Calculated properties

formula	space group	case	functional	result	lab value
ZrTeO4	Cmmm, #65	-	PBEsol	formation energy -2.19 eV atom⁻¹	-
Cd3Hg3S5Se	Cm, #8	-	PBEsol	mass density 6.333 g/cc; average nearest-neighbour interatomic distance 2.545 Å; a-axis lattice constant 20.59 Å; b-axis lattice constant 4.178 Å; cell length c 7.232 Å; β (conventional cell) 96.71 degrees	-
Fe5Co2MnPtNi	Pm	-	PBEsol	formation energy 0.02 eV atom⁻¹	-
AsTe	Fm-3m, #225	-	revTPSS	electronic density of states near the Fermi level (within about 0.2 eV) 0.525 states/eV per atom; mean magnitude of the group velocity on the Fermi surface 15.19 10⁵ m/s	-
Mo	-	-	r2SCAN	V/N 15.7 Å³/atom	volume 15.59 Å³/atom (diffraction)
TaMoCo6	P4/mmm	+1.5% biaxial strain in the (001) plane	PBE	perpendicular strain ε_⊥ along the (001) normal -1.381 %	-
BaCu3Ga4	P4/mmm, #123	+0.5% biaxial strain in the (001) plane	PBE	electronic density of states near the Fermi level (within about 0.2 eV) 0.450 states/eV per atom; strain energy E_s 0.223 meV per atom; mean biaxial stress (tension positive) 0.426 GPa	-
CuInO2	P4mm	at 8 GPa	PBE+D4	electronic density of states near the Fermi level (within about 0.2 eV) 0.267 states/eV per atom	-
PtCuAl2	P2/m, #10	-	PBEsol	a-axis lattice constant 4.418 Å; b-axis lattice constant 2.831 Å; cell length c 4.810 Å; mass density 9.267 g/cc; average nearest-neighbour interatomic distance 2.604 Å; β (conventional cell) 111.4 degrees	-
RbBa4Sb3O	I4/mcm, #140	-1% biaxial strain in the (001) plane	PBE	V/N 37.4 Å³/atom	-
CuGaSi	P4/nmm, #129	-3% biaxial strain in the (001) plane	WC	electronic density of states near the Fermi level (within about 0.2 eV) 0.289 states/eV per atom	-
TiO2	Pnma, #62	+2% biaxial strain in the (010) plane	PET-OMAD-S (machine-learned potential)	strain energy E_s 8.788 meV per atom; mean biaxial stress (tension positive) 4.053 GPa	-
Mo3ReS5Se3	P3m1, #156	-	HSE06	theoretical electronic band gap 0.00 eV	-
ordered In0.75Ga0.25Se	P3m1, #156	+1% biaxial strain in the (10-10) plane	HSE06@PBE	theoretical electronic band gap 0.88 eV	-
PbFBr	P4/nmm, #129	-	r2SCAN	theoretical direct band gap 2.973 eV	-
YbPbTe2	R-3m, #166	-	SevenNet-0 (machine-learned potential)	formation energy -1.03 eV atom⁻¹	-